Simulation summary

Be2Zr (Fd-3m, cubic); DFT-PBE; calculated bandgap energy: 0.00 eV
CaRh2Al2 (P-3m1); DFT-PBE; calculated bandgap energy: 0.00 eV
holmium oxychloride (HoOCl) (Pmmn, orthorhombic); hybrid DFT (HSE06) (remark: 4f levels left out); calculated bandgap energy: 6.53 eV
NiBaSb2O6 (R3, rhombohedral); r2SCAN+U; calculated bandgap energy: 2.66 eV
Os6Ce2B (Fm-3m, cubic); DFT (r2SCAN); calculated bandgap energy: 0.00 eV
Li2Y2CdTe5 (P3m1); hybrid DFT (HSE06); calculated bandgap energy: 1.63 eV
AgSrLiC4 (P1, triclinic); DFT (r2SCAN); calculated bandgap energy: 2.88 eV
α-Al2O3 (R-3c); hybrid DFT (HSE06); calculated bandgap energy: 8.14 eV [expt.: band gap = 9.0 eV (sapphire)]
TaLi2SbO6 (R3, rhombohedral); hybrid DFT (HSE06); calculated bandgap energy: 4.91 eV
CeCrTaO6 (P-1); DFT-PBE; calculated bandgap energy: 0.24 eV
ZnCu2NiLi2 (C2/m, monoclinic); DFT (r2SCAN); calculated bandgap energy: 0.00 eV
V2NaO4 (Cmcm, orthorhombic), spin-paired calculation; DFT (r2SCAN); calculated bandgap energy: 0.00 eV
NbTi2La2RbO10 (P4mm, tetragonal); DFT (r2SCAN); calculated bandgap energy: 2.31 eV
Li4Fe3F12 (C2); r2SCAN+U; calculated bandgap energy: 1.15 eV
lanthanum fluoride (LaF3) (Pmmn, orthorhombic); hybrid DFT (HSE06); calculated bandgap energy: 8.81 eV [expt.: LaF3 (P-3c1): optical gap = 10.1 eV (295 K, synchrotron VUV absorption edge)]
YO2H2F (P-1, triclinic); DD-r2SCANH with spin-orbit coupling; calculated bandgap energy: 9.08 eV